Computed values

RbKRhF$_6$ in F-43m, no. 216 by PBE → DOS near E$_F$ (about ±0.2 eV) 0.802 states/eV per atom, degree of spin polarisation around E$_F$ -99.61 %, largest local magnetic moment (spin contribution) 0.678 μB
ordered Ta$_{0.5}$Nb$_{0.5}$C in P-6m2, no. 187 by r²SCAN → DOS near E$_F$ (about ±0.2 eV) 0.771 states/eV per atom, average v$_F$ 3.512 10⁵ m/s
B$_3$NP$_2$ in P3m1, no. 156 by GFN1-xTB (tight binding) (remark: without LO-TO splitting) → maximum zone-center phonon frequency (no LO-TO splitting) 970 cm⁻¹
WMoC2 in Pmm2, -1.6% uniaxial strain along [010] by SevenNet-0 (machine-learned potential) → volume per atom 10.5 Å³ per atom
WZrS4 in P-6m2 by GFN1-xTB (tight binding) (remark: doubtful: it relaxed to a cell whose proportions differ from the given one's by over 8%) → calculated min. direct gap 0.386 eV
TaN in P-62m, no. 189 by PBEsol (remark: doubtful: it includes the strain energy of another functional's geometry) → ΔE$_f$ -1.57 eV atom⁻¹; vs observed: TaN (hexagonal): formation enthalpy -251 kJ/mol, or -1.3 eV/atom (298 K)
chalcopyrite CuAlTe$_2$ by PBE → calculated min. direct gap 1.014 eV; vs observed: band gap 2.06 eV
YBaPI$_2$ in P-6m2, no. 187, under an applied pressure of 6 GPa by PBE → calculated min. direct gap 0.644 eV
CdI2-type PdTe$_2$, under an applied pressure of 1.5 GPa by PET-MAD-S 1.6 (machine-learned potential) (remark: without LO-TO splitting) → maximum zone-center phonon frequency (no LO-TO splitting) 180 cm⁻¹
Ti3Mo3Al2C4 in P3m1 by PBE → volume per atom 12.5 Å³ per atom
ordered Sn$_{0.375}$Ge$_{0.625}$ in Pm, no. 6, under biaxial strain of +1% in the (001) plane by GFN1-xTB (tight binding) → volume per atom 27.6 Å³ per atom
Ti$_3$TaO$_8$ in P2/m, no. 10, at the lattice parameters of Ti$_3$VO$_8$ by PBE → net magnetic moment μ 0.03 μB/atom
2H-SiC in P63mc by PBE → lowest optical phonon frequency at Γ (imaginary shown as negative) 257.2 cm⁻¹, relative permittivity ε$_r$ (electronic contribution, averaged over directions) 7.078, long-wavelength refractive index n$_∞$ averaged over polarisation directions 2.660, optical birefringence (extraordinary minus ordinary) 0.069; vs observed: electronic permittivity 6.51 (2H, in the basal plane), refractive index 2.6686 (2H, at 500 nm); SiC (moissanite, P63mc): size of the birefringence 0.043 (synthetic)
PtCoGeSi in Pmn2$_1$, no. 31 by rev-vdW-DF2 → calculated band gap 0.00 eV
Ga4AsSb3 in Fmm2 by vdW-DF (remark: doubtful: it includes the strain energy of another functional's geometry) → total-energy difference E − E(ordered Pmm2) -2.542 meV atom⁻¹
Ge$_3$C in P3m1, no. 156 by GFN1-xTB (tight binding) → incompressibility 95 GPa
Ba$_2$FeTeO$_6$ in Fm-3m, no. 225 by PET-OMat-S (machine-learned potential) → incompressibility 111 GPa
ordered InTe$_{0.5}$Se$_{0.5}$, two-dimensional structure, strained +2.25% along both in-plane axes by PBE (remark: doubtful) → EA 4.43 eV
hexagonal Mg$_2$Ni, under biaxial strain of -0.5% in the (11-20) plane by MACE-MPA-0 (machine-learned potential) → volume per atom 17.2 Å³ per atom; vs observed: unstrained Mg2Ni (P6222): volume 17.25 Å³/atom (diffraction)
rhombohedral BiAlO$_3$, under an applied pressure of 2.5 GPa by HSE06 → calculated band gap 3.99 eV
HfSiO$_4$ in Pmma, no. 51 by PBE → volume per atom 23.1 Å³ per atom; vs observed: HfSiO4 (I41/amd): volume 10.73 Å³/atom (diffraction)
ordered Hg$_{0.5}$Zn$_{0.5}$Se$_{0.5}$Te$_{0.5}$ in R3m, no. 160 by r²SCAN0 → calculated band gap 1.27 eV
MgInP$_2$C$_2$ in Pmm2, no. 25 by PBE (remark: doubtful) → DOS near E$_F$ (about ±0.2 eV) 0.291 states/eV per atom
ordered LiCl$_{0.8}$Br$_{0.2}$ in I4/mmm, no. 139 by r²SCAN → hole effective mass m$_h$* harmonically averaged over directions 1.029 m0
rutile (TiO$_2$) by WC (remark: without LO-TO splitting) → maximum zone-center phonon frequency (no LO-TO splitting) 804 cm⁻¹; vs observed: highest zone-centre phonon 826 cm⁻¹ (rutile, single crystal, B2g mode)
Ga$_4$N$_3$Cl$_3$, two-dimensional structure, uniaxial Δa/a$_0$ = -1%, with a the shortest lattice vector by HSE06@PBE → calculated min. direct gap 3.915 eV
orthorhombic NbWTi2O8 in Immm, no. 71, [100] axis strained uniaxially by +3% by CHGNet 0.3.0 (machine-learned potential) → ΔE vs. the undeformed cell 4.887 meV atom⁻¹, uniaxial stress (+ tensile, − compressive) 4.398 GPa
Pd3Co3Si2Ge in Pm by PBEsol → net magnetic moment μ 0.22 μB/atom
Y$_3$Sc$_4$InN$_8$ in Pmmm, no. 47 by PET-OMat-S (machine-learned potential) → volume per atom 13.0 Å³ per atom
Ta2WGe6 in C222 by RPBE → ΔE$_f$ -0.01 eV atom⁻¹
ordered Al$_{0.75}$In$_{0.25}$ in I4/mmm, no. 139, under biaxial strain of -2% in the (001) plane by RPBE (remark: doubtful) → average v$_F$ 14.62 10⁵ m/s
Sc2In3AlN6 in Pm, +1% uniaxial strain along [100] by HSE06 → calculated band gap 2.80 eV